DFT results

We ran r²SCAN on TaRh3Al2 (P4/mmm) and found that its magnetization M is 0.0 μB/atom.
When S on Cl's site in CuGaCOCl4 (P-1) is calculated with the study of a defect (r2SCAN+rVV10, against HSE06's band edges, with one trapped carrier's self-interaction removed), the acceptor-related emission peak energy is 2.18 eV and the defect formation energy at mid-gap under the most favorable growth conditions is 1.05 eV.
When monoclinic Sc9V6C14 (C2/m, No. 12) (compare: mixture) is calculated with LDA against the same mixture relaxed again, the energy above the competing phase assemblage in the local-density approximation is 15 meV atom⁻¹.
We ran r²SCAN on Cu6PtO8 (C2/m) and found that its magnetization M is 0.0 μB/atom.
When orthorhombic FrRu2P2 (Amm2, No. 38) is calculated with r²SCAN, the ρ is 6.48 g cm⁻³, the signed distance to the hull of all other phases (positive above) is 54 meV atom⁻¹ and the DOS at the Fermi level is 0.41 per eV per atom.
When Bi3NiGe2Sb3O18 (P321) is calculated with r²SCAN, the ρ is 7.24 g cm⁻³, the signed distance to the hull of all other phases (positive above) is 10 meV atom⁻¹ and the cohesive energy per atom is 4.39 eV per atom.
When Cd2BeTe3 (P21/c) is calculated with HSE, the theoretical minimum vertical gap between the valence and conduction bands is 2.32 eV.
We ran HSE06+D3 on NaLiCdSnS4 (P2/c) and found that its theoretical minimum vertical gap between the valence and conduction bands is 2.27 eV, its theoretical Eg (with SOC) is 2.27 eV, its ρ is 4.31 g cm⁻³ and its signed distance to the hull of all other phases (positive above) is 11 meV atom⁻¹.
When CsNb3Sn5 (P6/mmm) is calculated with r²SCAN, the atomic volume is 31 Å³ per atom.
We ran r²SCAN on the (10-13) facet of hexagonal BaCuGa (P6_3/mmc, No. 194) and found that its work function is 2.5 eV.
Experiment gives Ag2MoO4 (Fd-3m) a density of 6.18 g/cm³. When cubic Ag2MoO4 (Fd-3m, No. 227) is calculated with r2SCAN+U+rVV10, the ρ is 6.32 g cm⁻³ and the signed distance to the hull of all other phases (positive above) is -13 meV atom⁻¹.
We ran r²SCAN on tetragonal MgZnSnO4 (P4_122, No. 91) and found that its compression modulus is 156 GPa.
When cubic Zr13Ta3N16 (Pm-3m, No. 221) is calculated with r²SCAN, the compression modulus is 279 GPa.
We ran r2SCAN+U+rVV10 on the (010) facet of orthorhombic La2Cu3O6 (Cmmm, No. 65) and found that its work function is 6.2 eV.
We ran HSE on Ca15Rh(O2)16 (I4/mmm) and found that its theoretical Eg is 3.3 eV.
When triclinic Ba3PdV4(PO4)8 (P1, No. 1) is calculated with r2SCAN+U, the compression modulus is 63 GPa.
We ran r2SCAN+rVV10 on triclinic RhIrTa2Te4 (P-1, No. 2) and found that its ρ is 10.00 g cm⁻³, its cohesive energy per atom is 5.42 eV per atom and its DOS at the Fermi level is 0.152 per eV per atom.
When orthorhombic Cu2GeTeSe2 (Imm2, No. 44) is calculated with r²SCAN, the formation energy from the elements is -0.2 eV per atom.
When hexagonal Hf2GaC (P6_3/mmc, No. 194) is calculated with r²SCAN, the ρ is 11.24 g cm⁻³, the signed distance to the hull of all other phases (positive above) is 20 meV atom⁻¹, the cohesive energy per atom is 6.64 eV per atom and the DOS at the Fermi level is 0.25 per eV per atom.
We ran DFT-LDA on tetragonal Zr2SiAsSeS (P-4m2, No. 115) and found that its shear modulus G is 67 GPa and its E is 172 GPa.
In the lab, NbN (P63/mmc) shows a volume of 10.55 Å³/atom (diffraction). When δ′-NbN (treated as non-magnetic) is calculated with r²SCAN, the atomic volume is 11 Å³ per atom.
When the (131) facet of orthorhombic La2WO6 (Ccce, No. 68) is calculated with r²SCAN, the ionization energy is 6.4 eV.
When rhombohedral CsHfReN4 (R-3m, No. 166) is calculated with r2SCAN+rVV10, the ρ is 5.91 g cm⁻³, the signed distance to the hull of all other phases (positive above) is 88 meV atom⁻¹ and the cohesive energy per atom is 5.76 eV per atom.
When orthorhombic HfTi2Ir5 (Cmmm, No. 65) is calculated with OFR2, the magnetization M is 0.0 μB/atom.